DFT results

ordered In$_{0.5}$Ga$_{0.5}$Te (P3m1, #156) / r²SCAN+D3(BJ) / density: 5.524 g/cm3 / mean nearest-neighbour (NN) spacing: 2.682 Å / length of lattice vector a: 4.190 Å / unit-cell parameter c: 26.08 Å / mean distance between the tellurium site and the 3 closest atoms: 2.760 Å
ordered Hf$_{0.75}$Zr$_{0.25}$Se$_2$ (Pmm2, #25) / DFT-PBEsol / density: 7.575 g/cm3 / mean nearest-neighbour (NN) spacing: 2.650 Å / length of lattice vector a: 4.564 Å / unit-cell parameter b: 9.119 Å / unit-cell parameter c: 6.628 Å / mean distance between the selenium site and the 2 closest atoms: 2.653 Å
Lu$_2$Sc$_6$CN (Fm-3m, #225) / DFT-PBE / density: 5.315 g/cm3 / mean nearest-neighbour (NN) spacing: 2.501 Å / length of lattice vector a: 9.310 Å / mean distance between the lutetium site and the 12 closest atoms: 3.292 Å
Sb2RuFeO6 (R3) / DFT-r2SCAN / density: 6.363 g/cm3 / mean nearest-neighbour (NN) spacing: 2.001 Å / length of lattice vector a: 5.632 Å / unit-cell parameter c: 14.15 Å / mean distance between the antimony site and the 6 closest atoms: 2.391 Å
Li2AuIn (F-43m) / DFT-PBEsol / density: 8.125 g/cm3 / mean nearest-neighbour (NN) spacing: 2.786 Å / length of lattice vector a: 6.433 Å / mean distance between the gold site and the 8 closest atoms: 2.786 Å; vs lab value: a = 6.466 Å (diffraction)
PtFe5 (Cmmm) / DFT-PBE / density: 10.40 g/cm3 / mean nearest-neighbour (NN) spacing: 2.510 Å / length of lattice vector a: 4.128 Å / unit-cell parameter b: 8.895 Å / unit-cell parameter c: 4.126 Å / mean distance between the iron site and the 12 closest atoms: 2.663 Å
In5AlN6 (Cm) / DFT-PBEsol / density: 6.512 g/cm3 / mean nearest-neighbour (NN) spacing: 2.065 Å / length of lattice vector a: 12.73 Å / unit-cell parameter b: 3.455 Å / unit-cell parameter c: 8.225 Å / angle β between the conventional lattice vectors a and c: 105.0 °
vacancy-ordered double perovskite cesium hexaiodostannate(IV) / DFT-PBEsol / density: 4.937 g/cm3 / mean nearest-neighbour (NN) spacing: 3.140 Å / length of lattice vector a: 11.55 Å / mean distance between the tin site and the 6 closest atoms: 2.870 Å; vs lab value: a = 11.628 Å (cubic vacancy-ordered perovskite, powder XRD)
ZrIn$_2$N$_2$S$_2$ (P-6m2, #187) / DFT-PBE / density: 5.382 g/cm3 / mean nearest-neighbour (NN) spacing: 2.427 Å / length of lattice vector a: 3.586 Å / unit-cell parameter c: 11.44 Å / mean distance between the indium site and the 6 closest atoms: 2.577 Å
ordered TiGe$_{0.25}$Si$_{0.75}$ (R3, #146) / DFT (LDA) / density: 4.913 g/cm3 / mean nearest-neighbour (NN) spacing: 2.562 Å / length of lattice vector a: 6.761 Å / unit-cell parameter c: 8.921 Å / mean distance between the titanium site and the 13 closest atoms: 2.812 Å
HfS$_2$ (hafnium disulphide) (Fm-3m, #225) / DFT (LDA) / density: 7.073 g/cm3 / mean nearest-neighbour (NN) spacing: 2.645 Å / length of lattice vector a: 6.108 Å / shortest Hf–X distance (X any atom): 2.645 Å; vs lab value: HfS2 (hexagonal, P-3m1): density = 6.03 g/cm³ (theoretical density)
TaSiCSn (Pmn21) / DFT-PBEsol / density: 9.193 g/cm3 / mean nearest-neighbour (NN) spacing: 2.199 Å / length of lattice vector a: 3.104 Å / unit-cell parameter b: 9.137 Å / unit-cell parameter c: 4.327 Å / average distance from the Ta site to its first coordination shell: 2.874 Å